Calculated properties

Calculations on MgS [P63mc, No. 186] (under biaxial strain of +3% in the (0001) plane) with DFT-PBEsol yield a m_e* of 0.25 m_0.
With DFT (LDA), we obtain for ordered TiGe0.5Si1.5 [C2, No. 5] (+1.5% shear, axes [100] and [010]) a density of states within about 0.2 eV of the Fermi energy of 0.382 states/eV per atom, a strain energy of 1.167 meV per atom and a shear stress τ of 1.778 GPa.
Calculations on Mo3Ir [Pmm2, No. 25] with revPBE yield a density of states within about 0.2 eV of the Fermi energy of 1.060 states/eV per atom.
Calculations on Sc2LaAlO6 [R3, No. 146] with DFT-PBE yield a heat of formation of -3.3 eV per atom.
Calculations on MnPS3 [C2/m, No. 12] with hybrid DFT (HSE06) yield a calculated bandgap energy of 2.8 eV. In the lab, it shows a band gap of 3.0 eV.
With DFT-PBE, we obtain for δ′-NbN [P63/mmc] (-3% biaxial strain in the (10-10) plane) a density of states within about 0.2 eV of the Fermi energy of 0.201 states/eV per atom and an average Fermi velocity of 5.275 10⁵ m/s.
Calculations on ordered In0.25Ga0.75P [Cm, No. 8] with MACE-MPA-0 (machine-learned potential) yield a Debye temperature from elastic constants of 359.1 K.
With SevenNet-l3i5 (machine-learned potential), we obtain for Cu2ZnSiO4 [P-3m1] a volume per atom of 11 Å³ per atom.